pyrochlore Sn₂Ta₂O₇ by vdW-DF2 => theoretical least direct gap 1.73 eV
burnt lime, geometry optimized with r2SCAN by G0W0 from HSE06 => theoretical least direct gap 7.34 eV [lab value: smallest direct gap 6.88 eV (NaCl type, single crystal, 2 K, direct gap at X point)]
B1 calcium monoselenide by r2SCAN0 => theoretical least direct gap 5.04 eV [lab value: smallest direct gap 4.9 eV (NaCl type, single crystal, 2 K, direct gap at X point)]
K2PdSe10 [Pbam] by AM05 => theoretical least direct gap 0.84 eV
manganous bromide [P-3m1, trigonal] by SCAN => theoretical least direct gap 3.11 eV [lab value: MnBr2 (P-3m1): band gap 5.1 eV (film, 2 layers, 1.7 K, scanning tunnelling spectroscopy)]
Li₂SO₄·H₂O [P2₁, monoclinic], geometry optimized with r2SCAN by DD-r2SCANH => theoretical least direct gap 10.74 eV
PrLuSe₃ [Cmcm, orthorhombic], structure relaxed with r2SCAN+rVV10 by an optimally tuned hybrid (remark: 4f levels left out) => theoretical least direct gap 1.94 eV
chalcopyrite CuGaS2 [I-42d] by revTPSS => theoretical least direct gap 0.83 eV [lab value: band gap 2.5 eV (chalcopyrite)]
gamma-disilver tungstate [Fd-3m, cubic] by HSE06, corrected for spin-orbit coupling => theoretical least direct gap 3.28 eV [lab value: band gap 3.21 eV (powder, diffuse reflectance)]
RbCuZrS₃ [Cmcm, orthorhombic], geometry optimized with r2SCAN by r2SCANh => theoretical least direct gap 1.44 eV [lab value: band gap 1.44 eV (diffuse reflectance)]
Cs3Sb2Br9 [P-3m1], on the r2SCAN+rVV10 structure by CAM-B3LYP => theoretical least direct gap 4.78 eV [lab value: optical gap 2.66 eV (powder, exciton absorption peak)]
K₃B₆O₁₀Br [R3m, rhombohedral], geometry optimized with r2SCAN by LAK => theoretical least direct gap 5.83 eV